DFT results

1. β-BeO, under biaxial strain of +1% in the (110) plane: MGGAC computed electronic band gap 8.3 eV; vs observed: unstrained BeO (P63mc): band gap = 10.59 eV (ground-state structure, not zinc-blende)
2. hexagonal CaAg2Ga3 [P6/mmm], at the lattice parameters of CaCu2Ga3: HSE06 computed electronic band gap 0.0 eV
3. monoclinic Li2AlIrO4 [P2/m]: revM11 computed electronic band gap 9.5 eV
4. orthorhombic LiAl3 [Cmmm], at the lattice parameters of ZnAl3: HSE06 computed electronic band gap 0.0 eV
5. orthorhombic Hf2Sn [Fmmm]: TM computed electronic band gap 0.0 eV
6. rhombohedral Cd2Hg2ZnSe5 [R3m], under biaxial strain of -1.2% in the (10-10) plane: PBEsol+D3(BJ) computed electronic band gap 0.0 eV
7. CaYC4 [Cmmm]: LDA computed electronic band gap 0.0 eV
8. triclinic ordered MgAs0.5P3.5 [P1], +2% biaxial (001) strain at constant perpendicular cell length: r2SCAN+D3(BJ) computed electronic band gap 0.7 eV
9. tetragonal Cu2ZnHfS4 [I-42m]: HSE06 computed electronic band gap 2.4 eV
10. tetragonal Li2ZnAsS4 [I-42m]: rev-vdW-DF2 computed electronic band gap 0.0 eV
11. monoclinic Ca3WO6 [C2/m], +3% axial strain along [100] at fixed cross-section: N12-SX computed electronic band gap 4.7 eV; vs observed: unstrained Ca3WO6 (P21/c): band gap = 3.6 eV (powder, diffuse reflectance)
12. anti-Ruddlesden-Popper Ca4Sb2O [I4/mmm]: HSE06 computed electronic band gap 1.6 eV
13. tetragonal Zr4WCr [P4/mmm], at the lattice parameters of Ta4WCr: HSE06 computed electronic band gap 0.0 eV
14. scheelite LuVO4, under biaxial strain of +0.5% in the (110) plane: HSE06 computed electronic band gap 4.1 eV; vs observed: unstrained LuVO4 (I41/amd): band gap = 3.8 eV (single crystal)
15. monoclinic RbTaSCl4 [C2], under biaxial strain of +2% in the (010) plane: r2SCAN50 computed electronic band gap 6.2 eV
16. CsNaIn2O2 [Cm]: optB88-vdW computed electronic band gap 0.8 eV
17. tetragonal C3Si5 [I-42m]: r²SCAN computed electronic band gap 0.4 eV
18. B2 NiMn, under uniaxial strain of -0.8% in the [110] direction: HSEsol computed electronic band gap 0.0 eV; vs observed: unstrained NiMn (L1_0, P4/mmm): band gap = 0 eV (a metal, no gap)
19. rhombohedral ZrS2 [R-3m], under biaxial strain of -0.5% in the (0001) plane: rVV10 computed electronic band gap 0.9 eV; vs observed: ZrS2 (P-3m1): band gap = 1.68 eV (n-type)
20. monoclinic PdP2 [C2/c], -2.4% axial strain along [001] at fixed cross-section: B3PW91 computed electronic band gap 1.5 eV; vs observed: unstrained PdP2 (C2/c): band gap = 0.65 eV
21. tetragonal MoCo [P4/mmm], at the lattice parameters of MoIr: HSE06 computed electronic band gap 0.0 eV
22. hexagonal YIr3B2 [P6/mmm]: AM05 computed electronic band gap 0.0 eV
23. monoclinic Sc2TiGeO7 [Cm]: HSE06 computed electronic band gap 6.0 eV
24. trigonal Ru2NiAl3 [P-3m1]: optB88-vdW computed electronic band gap 0.0 eV